| Crystal | Symmetry | Theory | Remark | Calculated electronic band gap [eV] | measured |
|---|---|---|---|---|---|
| ordered Hf<sub>0.25</sub>Zr<sub>0.75</sub>AuAl | Imm2 | GGA-PBEsol | doubtful: it relaxed to a cell whose proportions differ from the given one's by over 8% | 0.00 | - |
| Cd3Al3Bi3SeS2 | Cm | r2SCAN meta-GGA | - | 0.00 | - |
| ZnGeP<sub>2</sub> | P-4m2 | HSE06 hybrid DFT | - | 0.98 | ZnGeP2 (I-42d): band gap 2.0 eV (single crystal, absorption edge and electroreflectance) |
| ordered Cs<sub>0.4</sub>Na<sub>0.6</sub>H | C2/m | mTASK | - | 6.75 | - |
| Ba<sub>2</sub>PdO<sub>4</sub> | Cmmm | CAM-B3LYP | - | 4.77 | - |
| Cs<sub>2</sub>SrZnBr<sub>6</sub> | Fm-3m | CAM-B3LYP | - | 6.92 | - |
| ordered Hg<sub>0.25</sub>Zn<sub>0.75</sub>S<sub>0.5</sub>Se<sub>0.5</sub> | Cmm2 | GW (G0W0@PBEsol) | - | 1.60 | - |
| Cd<sub>3</sub>Hg<sub>3</sub>Se<sub>2</sub>S<sub>4</sub> | Cm | HSE06 hybrid DFT | - | 1.01 | - |